Simulation summary

We ran PET-OMat-S (machine-learned potential) on Mo2Sn3Ge (space group Fmm2) (on the lattice of Mo2Sn3Pb) and found that its lowest optical phonon at the zone centre (negative if imaginary) is 82.28 cm⁻¹.
We ran PBEsol on beta-tungsten trioxide (space group Pbcn) and found that its lowest optical phonon at the zone centre (negative if imaginary) is 26.49 cm⁻¹.
We ran MACE-MPA-0 (machine-learned potential) on CdY$_2$Ag (space group P4/mmm) and found that its lowest optical phonon at the zone centre (negative if imaginary) is 78.12 cm⁻¹.
We ran HSE06 on MnNiCu$_2$ (space group I$\bar{4}$m2) and found that its lowest optical phonon at the zone centre (negative if imaginary) is 165.3 cm⁻¹.
We ran HSE06 on Ti$_4$Zn (space group I4/mmm) (remark: doubtful: it relaxed to a cell whose proportions differ from the given one's by over 8%) and found that its lowest optical phonon at the zone centre (negative if imaginary) is 153.1 cm⁻¹.
When tetragonal yttrium disilicide is calculated with PET-OMat-S (machine-learned potential), the lowest optical phonon at the zone centre (negative if imaginary) is 96.07 cm⁻¹.
We ran LDA on BaZnGa$_2$Al (space group I$\bar{4}$m2) and found that its lowest optical phonon at the zone centre (negative if imaginary) is 70.94 cm⁻¹.
We ran PET-OMat-S (machine-learned potential) on Zr$_2$VAl$_3$ (space group R$\bar{3}$m) (-1.2% uniaxial deformation along [0001]) and found that its lowest optical phonon at the zone centre (negative if imaginary) is 117.3 cm⁻¹.
When Y$_2$ZnGeN$_4$ (space group I$\bar{4}$) is calculated with PBEsol, the lowest optical phonon at the zone centre (negative if imaginary) is 148.1 cm⁻¹, the mean electronic relative permittivity is 6.788, the long-wavelength refractive index (mean over directions) is 2.605 and the birefringence (extraordinary less ordinary index) is -0.015.
We ran PET-OMAD-S (machine-learned potential) on Ga2B2NAs3 (space group Cm) and found that its lowest optical phonon at the zone centre (negative if imaginary) is -448.1 cm⁻¹.
When RhPt$_2$Sn (space group P4/mmm) is calculated with r2SCAN, the lowest optical phonon at the zone centre (negative if imaginary) is 97.00 cm⁻¹.
We ran PBEsol on alpha-PbO2-type germanium dioxide (shear strain of +4.5% between the [010] and [100] directions) and found that its lowest optical phonon at the zone centre (negative if imaginary) is 184.9 cm⁻¹, its mean electronic relative permittivity is 4.600 and its long-wavelength refractive index (mean over directions) is 2.145. In the lab, unstrained GeO2 (P42/mnm) shows an electronic permittivity of 4.4 (along c). In the lab, unstrained GeO2 (amorphous) shows a refractive index of 1.62.
When Ru$_5$Ni (space group P4/mmm) (using the Fe$_5$Ni cell parameters) is calculated with PET-OMat-S (machine-learned potential), the lowest optical phonon at the zone centre (negative if imaginary) is 117.1 cm⁻¹.
When LaNiAl4Ge2 (space group R-3m) (+2% biaxial strain in the (0001) plane, other dimensions held) is calculated with PBEsol, the lowest optical phonon at the zone centre (negative if imaginary) is 73.98 cm⁻¹.
We ran MACE-MPA-0 (machine-learned potential) on K$_2$BaSnI$_6$ (space group R3) (-0.8% uniaxial deformation along [11$\bar{2}$0]) and found that its lowest optical phonon at the zone centre (negative if imaginary) is 28.39 cm⁻¹.
When Ti$_2$ZrS$_4$Se$_2$ (space group P3m1) (-1% (0001) biaxial strain) is calculated with rVV10, the lowest optical phonon at the zone centre (negative if imaginary) is 25.16 cm⁻¹.
When rhombohedral antimony telluride (shear strain of +3.6% between the [11$\bar{2}$0] and [0001] directions) is calculated with BEEF-vdW, the lowest optical phonon at the zone centre (negative if imaginary) is 41.30 cm⁻¹.
We ran PBEsol on Sr3As2 (space group P-3m1) and found that its lowest optical phonon at the zone centre (negative if imaginary) is 89.60 cm⁻¹.
We ran PET-OMat-S (machine-learned potential) on lanthanum aluminum germanide (LaAlGe) (space group I4$_1$md) (using the LaNiGe cell parameters) and found that its lowest optical phonon at the zone centre (negative if imaginary) is 99.72 cm⁻¹.
We ran HSE06+D3(BJ) on ordered InTe$_{0.25}$Se$_{0.5}$S$_{0.25}$ (space group Cm) (-4.5% (100) biaxial strain) and found that its lowest optical phonon at the zone centre (negative if imaginary) is 40.19 cm⁻¹.
When Ta$_3$Ir$_4$Cu (space group Pmmm) is calculated with HSE06, the lowest optical phonon at the zone centre (negative if imaginary) is 71.71 cm⁻¹.
We ran r2SCAN on Ga$_4$Al$_3$PAs$_6$ (space group R3m) (-3% uniaxial deformation along [0001]) and found that its lowest optical phonon at the zone centre (negative if imaginary) is 39.16 cm⁻¹.
When La2InGe3Al4 (space group Amm2) is calculated with HSE06, the lowest optical phonon at the zone centre (negative if imaginary) is 51.15 cm⁻¹.
When Ga3P2Sb (space group P-4m2) (on the lattice of Al3P2Sb) is calculated with PBEsol, the lowest optical phonon at the zone centre (negative if imaginary) is 42.34 cm⁻¹.
When InBiO$_4$ (space group Cmcm) is calculated with MACE-MPA-0 (machine-learned potential), the lowest optical phonon at the zone centre (negative if imaginary) is 58.67 cm⁻¹.
When Pb$_2$TeI$_2$ (space group R$\bar{3}$m) is calculated with vdW-DF3-opt2, the lowest optical phonon at the zone centre (negative if imaginary) is 39.31 cm⁻¹.
We ran PBEsol on MoSi2-type Ti2Zn (space group I4/mmm) and found that its lowest optical phonon at the zone centre (negative if imaginary) is 191.4 cm⁻¹.
We ran PET-OMat-S (machine-learned potential) on ordered Zn$_{0.5}$Hg$_{0.5}$BiAs (space group Pm) and found that its lowest optical phonon at the zone centre (negative if imaginary) is 24.66 cm⁻¹.
When BaSnTe$_2$ (space group R$\bar{3}$m) is calculated with PBEsol, the lowest optical phonon at the zone centre (negative if imaginary) is 55.03 cm⁻¹.
We ran PBEsol on MnRh$_2$Al$_3$ (space group P4/mmm) (+2% (110) biaxial strain) and found that its lowest optical phonon at the zone centre (negative if imaginary) is 110.5 cm⁻¹.
We ran HSE06 on ordered In$_{0.25}$Ga$_{0.75}$P$_{0.75}$As$_{0.25}$ (space group P3m1) and found that its lowest optical phonon at the zone centre (negative if imaginary) is 54.24 cm⁻¹.
We ran PBEsol on SrLiAs (space group P63/mmc) and found that its lowest optical phonon at the zone centre (negative if imaginary) is 87.09 cm⁻¹.